Simulation summary

Calculations on GeSi2N4 (space group R3m, No. 160) with LDA yield a mean high-frequency relative permittivity of 5.638, a n_∞ (orientational average) of 2.374 and a birefringence n_∥ − n_⊥ relative to the optic axis of 0.033. Calculations on Ga4AlPAs4 (space group Imm2) with PBEsol (remark: doubtful) yield a mean high-frequency relative permittivity of 12.45 and a n_∞ (orientational average) of 3.529. With PBEsol, we obtain for SnPb3F8 (space group Pm-3m, No. 221) a mean high-frequency relative permittivity of 3.516, a n_∞ (orientational average) of 1.875 and a birefringence n_∥ − n_⊥ relative to the optic axis of 0.000. Calculations on KCu3O2 (space group R-3m, No. 166) with PBEsol (remark: doubtful) yield a mean high-frequency relative permittivity of 5.229. With PBE, we obtain for MgZnGe2O6 (space group R3) a mean high-frequency relative permittivity of 4.047, a n_∞ (orientational average) of 2.012 and a birefringence n_∥ − n_⊥ relative to the optic axis of -0.070. With PBEsol, we obtain for AlInO3 (space group R32) a mean high-frequency relative permittivity of 4.129, a n_∞ (orientational average) of 2.032 and a birefringence n_∥ − n_⊥ relative to the optic axis of -0.077. With PBEsol, we obtain for ordered LaBr2.5Cl0.5 (space group Pm, No. 6) a mean high-frequency relative permittivity of 4.533 and a n_∞ (orientational average) of 2.129. With PBEsol, we obtain for sodium germanate (space group Cmc2_1, No. 36) a mean high-frequency relative permittivity of 2.735 and a n_∞ (orientational average) of 1.654. Experiment gives it a refractive index of 1.59 (orthorhombic, at 589 nm, single value). With PBE, we obtain for AlBN2 (space group Pmc2_1, No. 26) a mean high-frequency relative permittivity of 4.736 and a n_∞ (orientational average) of 2.176. Calculations on rock-salt calcium selenide with PBEsol yield a mean high-frequency relative permittivity of 5.841, a n_∞ (orientational average) of 2.417 and a birefringence n_∥ − n_⊥ relative to the optic axis of 0.000. As measured, it has an electronic permittivity of 5.1 (rock-salt) and a refractive index of 2.274 (B1, at 589 nm). With PBEsol, we obtain for K2Y2SO3 (space group Pm, No. 6) a mean high-frequency relative permittivity of 4.037 and a n_∞ (orientational average) of 2.009. Calculations on HfZr2GeO8 (space group P2/m, No. 10) with PBEsol yield a mean high-frequency relative permittivity of 4.945 and a n_∞ (orientational average) of 2.224. With PBE, we obtain for ordered Mg0.75Zn0.25O (space group P-43m, No. 215) a mean high-frequency relative permittivity of 3.357. Calculations on Si3GeN4O2 (space group P1) with PBE yield a mean high-frequency relative permittivity of 3.526 and a n_∞ (orientational average) of 1.878. With PBEsol, we obtain for ordered AgGaSe0.5S1.5 (space group C2, No. 5) (remark: doubtful) a mean high-frequency relative permittivity of 8.081 and a n_∞ (orientational average) of 2.843. Calculations on magnesium orthogermanate (space group I-42d, No. 122) with PBEsol yield a mean high-frequency relative permittivity of 3.034, a n_∞ (orientational average) of 1.742 and a birefringence n_∥ − n_⊥ relative to the optic axis of -0.015. When Mg2GeO4 (Fd-3m) is measured, the refractive index is 1.769 (powder, at 589 nm, grain immersion in white light).